Simulation summary

compound & space group & system & method & result & expt. \\
\hline
Sc4GeSe3 & I4/mmm & - & the RPA on the bulk modulus (on r2SCAN's orbitals) & bulk modulus K calculated within the RPA 85.9 GPa & - \\
Ti$_2$ScN$_2$ & C2/m & - & DFT-r2SCAN & ΔE$_f$ -1.71 eV/atom & - \\
InAsO$_3$ (0 0 1) & Pnma & - & DFT-r2SCAN & ionization potential 6.30 eV & - \\
Fe3Co4Ge2 & P-3m1 & - & DFT-r2SCAN & ΔE$_f$ -0.16 eV/atom & - \\
In$_3$CuP$_2$S$_2$ & P$\bar{4}$m2 & - & r2SCAN+rVV10 & ΔE$_f$ -0.48 eV/atom & - \\
SnHgCuAgS$_4$ & I$\bar{4}$ & - & r2SCAN+rVV10 & magnetization M 0.00 μ_B/atom & - \\
YSb3S6 & P21/m & - & r2SCAN+rVV10 & shear modulus 20 GPa; Young's modulus E 51 GPa & - \\
AlPtMn & P6$_3$/mmc & - & DFT-r2SCAN & magnetization M 1.34 μ_B/atom & - \\
HgP & R$\bar{3}$m & - & DFT-r2SCAN & volume 24.2 Å³ per atom & - \\
S$_{24}$AsI$_3$ & R3m & - & DFT-r2SCAN & volume 29.9 Å³ per atom & volume = 27.84 Å³/atom (diffraction) \\
Mg$_2$BaP$_2$ (20$\bar{2}$1) & P$\bar{3}$m1 & - & DFT-r2SCAN & surface formation energy 0.68 J/m^2 & - \\
AlTeI & P2$_1$/c & - & DFT-HSE06 & calculated electronic band gap 3.33 eV & - \\
C3H8S2 & P21/c & - & evGW0 from r2SCAN & minimum vertical QP gap in eigenvalue-only self-consistent GW with fixed W (evGW0) 7.25 eV & - \\
CuAl3P2Se2 & P-4m2 & - & DFT-r2SCAN & volume 21.1 Å³ per atom & - \\
chalcopyrite ZnSiAs2 & I-42d & (102) surface & DFT-r2SCAN & surface formation energy 0.81 J/m^2 & - \\
NiAs-type SnIr & P6$_3$/mmc & - & the RPA on formation and cohesion (on r2SCAN's orbitals) & RPA atomization energy per atom 5.58 eV/atom & - \\
Al$_2$BeSiN$_4$ & Pmn2$_1$ & - & DFT-HSE06 & ΔE$_f$ -1.39 eV/atom & - \\
BiHf$_2$ & C2/m & - & r2SCAN+D4 & bulk modulus B$_0$ 105 GPa & - \\
Pd4AgTe & P21/m & - & r2SCAN+rVV10 & bulk modulus B$_0$ 121 GPa & - \\
Ga$_2$GeTe & I$\bar{4}$2d & - & DFT-PBEsol & bulk modulus B$_0$ 52 GPa & - \\
Fe2CoB2 & P4/mbm & - & DFT-r2SCAN & bulk modulus B$_0$ 241 GPa & - \\
CuCo$_3$N (2 1 1) & Pm$\bar{3}$m & - & DFT-r2SCAN & surface formation energy 2.11 J/m^2 & - \\
Sr2MgWO6 & I4/m & - & DFT-r2SCAN & magnetization M 0.00 μ_B/atom & - \\
double perovskite ScNaCs$_2$F$_6$ & - & - & DFT-r2SCAN & volume 17.2 Å³ per atom & - \\